First-principles data

Within PBE, W substituting for Mo (site 2 of 2) in delta-MoN in P63mc (1 in 16) is found to have a cell parameter a of 5.748 Å, a lattice constant c of 5.674 Å, a mean distance between the dopant and its 6 nearest neighbours of 2.170 Å and an atomic volume change ΔΩ/Ω0 of 0.075 %.

Ta substituting for Mo in MoSe2 in P63/mmc (under -2% of biaxial strain in the (0001) plane, 1 in 8) was studied in PBE+D3(BJ), where its cell parameter a equals 3.213 Å, its lattice constant c equals 12.79 Å, its mean distance between the dopant and its 6 nearest neighbours equals 2.545 Å and its atomic volume change ΔΩ/Ω0 equals -0.254 %.

Within PBE, AgSbSeTe in P3m1 (with -2% equibiaxial strain applied parallel to (0001)) is found to have a cell parameter a of 4.151 Å and a lattice constant c of 7.093 Å.

tin silicide (SnSi2) in P-3m1 was studied in PBE, where its cell parameter a equals 4.149 Å, its lattice constant c equals 10.16 Å, its calculated density equals 3.835 g/cc, its mean nearest-neighbor separation equals 2.434 Å and its shortest distance between non-H atoms equals 2.364 Å.

Within PBE, ordered Hf0.25Zr0.75O2 in P-42m is found to have a cell parameter a of 5.111 Å and a lattice constant c of 5.267 Å.

Within PBE, the Bi_Ge defect in Si2CGe in P3m1 (substituted fraction x = 1/9) is found to have a cell parameter a of 3.484 Å, a lattice constant c of 6.012 Å, a mean distance between the dopant and its 4 nearest neighbours of 2.573 Å and an atomic volume change ΔΩ/Ω0 of 2.304 %.

Within LDA, the Sb_Te defect in lead telluride (PbTe) in Fm-3m (substituted fraction x = 1/16) is found to have a cell parameter a of 6.363 Å, a mean distance between the dopant and its 6 nearest neighbours of 3.112 Å and an atomic volume change ΔΩ/Ω0 of -0.929 %.

Within LDA, Cu substituting for Hg (next to 2 Se and 2 Te) in Hg4SSe2Te in Amm2 (25% Cu) is found to have a cell parameter a of 4.152 Å, a b of 8.467 Å, a lattice constant c of 11.81 Å, a mean distance between the dopant and its 4 nearest neighbours of 2.414 Å and an atomic volume change ΔΩ/Ω0 of -9.311 %.

Within PBEsol, calcium copper oxide (Ca2CuO3) in Immm is found to have a cell parameter a of 3.236 Å, a b of 3.781 Å, a lattice constant c of 12.04 Å, a calculated density of 4.322 g/cc, a mean nearest-neighbor separation of 2.038 Å and a shortest interatomic distance of 1.891 Å. As measured, it has a = 3.259, b = 3.779, c = 12.239 Å (diffraction, on the paper's own axes) and a density of 4.21 g/cm³ (single crystal, X-ray density).

Within PBE+D3(BJ), β-BiI is found to have a cell parameter a of 14.56 Å, a b of 4.372 Å and a lattice constant c of 10.48 Å. Experiment gives it a = 14.359, b = 4.423, c = 10.481 Å (single crystal, 302 K, single-crystal X-ray diffraction, on the paper's own axes).

Nb substituting for Zr (site 2 of 3) in Zr2TiN3 in P2/m (12.5% Nb) was studied in r2SCAN, where its cell parameter a equals 5.472 Å, its b equals 3.164 Å, its lattice constant c equals 7.756 Å, its mean distance between the dopant and its 6 nearest neighbours equals 2.238 Å and its atomic volume change ΔΩ/Ω0 equals -1.094 %.

The As_Ge defect (site 2 of 2) in 4H-Ge in P63/mmc (substituted fraction x = 1/32) was studied in PBE, where its cell parameter a equals 4.094 Å, its lattice constant c equals 13.32 Å, its mean distance between the dopant and its 4 nearest neighbours equals 2.559 Å and its atomic volume change ΔΩ/Ω0 equals 0.761 %.

Within PBE, ordered Ta1.5Nb1.5RuC2 in P-3m1 is found to have a cell parameter a of 3.127 Å and a lattice constant c of 18.59 Å.

Within rev-vdW-DF2, the Sb_Te defect (next to 6 Ge) in Sc2Ge2Te5 in P-3m1 (substituted fraction x = 1/20) is found to have a cell parameter a of 4.152 Å, a lattice constant c of 17.08 Å, a mean distance between the dopant and its 6 nearest neighbours of 2.877 Å and an atomic volume change ΔΩ/Ω0 of -0.746 %.

The Cd_In defect in ordered Sc0.75In0.25N in P4/mmm (substituted fraction x = 1/4) was studied in PBE, where its cell parameter a equals 3.212 Å, its lattice constant c equals 9.256 Å, its mean distance between the dopant and its 6 nearest neighbours equals 2.366 Å and its atomic volume change ΔΩ/Ω0 equals 0.310 %.

Hf2ZrSe3Te3 in Cm was studied in PBE+D3(BJ), where its cell parameter a equals 14.43 Å, its b equals 3.800 Å, its lattice constant c equals 9.229 Å, its calculated density equals 7.340 g/cc, its mean nearest-neighbor separation equals 2.729 Å and its lattice angle β of the conventional cell equals 107.2 deg.

Within PBEsol, the Pt_Fe defect in B2 CoFe in Pm-3m (substituted fraction x = 1/16) is found to have a cell parameter a of 2.809 Å, a mean distance between the dopant and its 8 nearest neighbours of 2.532 Å and an atomic volume change ΔΩ/Ω0 of 1.200 %.

Within r2SCAN, V2AlC MAX phase in P63/mmc is found to have a cell parameter a of 2.885 Å and a lattice constant c of 13.12 Å. As measured, it has a = 2.913, c = 13.14 Å (H phase (Cr2AlC type)).

Within PBEsol, the P_C defect (next to 3 Hf and 3 W) in hafnium tungsten aluminum carbide (Hf3WAl2C2) in P3m1 (substituted fraction x = 1/8) is found to have a cell parameter a of 3.219 Å, a lattice constant c of 14.04 Å, a mean distance between the dopant and its 6 nearest neighbours of 2.384 Å and an atomic volume change ΔΩ/Ω0 of 2.864 %.

Within PBE, rhombohedral LaCrO3 is found to have a cell parameter a of 5.558 Å and a lattice constant c of 13.31 Å. In the lab, LaCrO3 (R-3c) shows a = 5.53, c = 13.354 Å (diffraction).

Within PBE, the C_N defect (site 7 of 7) in gallium scandium aluminum nitride (GaSc4Al2N7) in I4mm (doped with 14.3% carbon) is found to have a cell parameter a of 3.151 Å, a lattice constant c of 30.32 Å, a mean distance between the dopant and its 6 nearest neighbours of 2.231 Å and an atomic volume change ΔΩ/Ω0 of 1.924 %.

The Sn_As defect (site 5 of 6) in indium gallium arsenide (InGa2As3) in P3m1 (substituted fraction x = 1/18) was studied in r2SCAN, where its cell parameter a equals 4.099 Å, its lattice constant c equals 20.56 Å, its mean distance between the dopant and its 4 nearest neighbours equals 2.676 Å and its atomic volume change ΔΩ/Ω0 equals 1.260 %.

cobalt nickel silicide (CoNi3Si8) in P4/mmm was studied in PBE, where its cell parameter a equals 3.828 Å and its lattice constant c equals 10.81 Å.

Within r2SCAN, the Al_Zn defect (site 2 of 3) in 6H-ZnS (substituted fraction x = 1/18) is found to have a cell parameter a of 3.825 Å, a lattice constant c of 18.70 Å, a mean distance between the dopant and its 4 nearest neighbours of 2.278 Å and an atomic volume change ΔΩ/Ω0 of 1.097 %.

Within PBEsol, potassium tantalum niobium oxide (K3TaNb2O9) in Cmmm is found to have a cell parameter a of 5.637 Å, a b of 16.91 Å, a lattice constant c of 3.986 Å, a calculated density of 5.489 g/cc, a mean nearest-neighbor separation of 2.156 Å and an average distance d_avg from Nb to the 6 nearest atoms of 1.993 Å.

The As_Si defect (next to 1 Si) in barium silicide (Ba5Si3) in P4/ncc (substituted fraction x = 1/12) was studied in r2SCAN, where its cell parameter a equals 8.523 Å, its lattice constant c equals 16.51 Å, its average distance from the dopant atom to the nearest neighboring atom equals 2.513 Å and its atomic volume change ΔΩ/Ω0 equals -0.208 %.

Within PBEsol, CuYOS in R3m is found to have a cell parameter a of 3.814 Å, a lattice constant c of 15.02 Å, a calculated density of 5.277 g/cc, a mean nearest-neighbor separation of 2.207 Å and a shortest interatomic distance of 2.204 Å.

Mg2BVO6 in R3 was studied in PBEsol, where its cell parameter a equals 4.809 Å and its lattice constant c equals 14.23 Å.

Within PBEsol, intermetallic Au2Ag in Immm is found to have a cell parameter a of 2.872 Å, a b of 4.088 Å, a lattice constant c of 8.606 Å, a calculated density of 16.49 g/cc, a mean nearest-neighbor separation of 2.864 Å and a shortest interatomic distance of 2.861 Å.

Within r2SCAN, the Al_Si defect in ordered Ta3Ge0.5Si0.5 in Pm-3 (substituted fraction x = 1/4) is found to have a cell parameter a of 5.138 Å, a mean distance between the dopant and its 12 nearest neighbours of 2.907 Å and an atomic volume change ΔΩ/Ω0 of 0.612 %.

Within PBE, ordered Sn0.125Si0.875 in Pmm2 is found to have a cell parameter a of 3.960 Å, a b of 7.934 Å and a lattice constant c of 5.620 Å.

Within PBE+D3(BJ), BiSb3Se3Te3 in Cm is found to have a cell parameter a of 7.238 Å, a b of 4.174 Å, a lattice constant c of 19.55 Å, a calculated density of 6.766 g/cc, a mean nearest-neighbor separation of 2.943 Å and an average distance d_avg from Se to the 3 nearest atoms of 2.894 Å.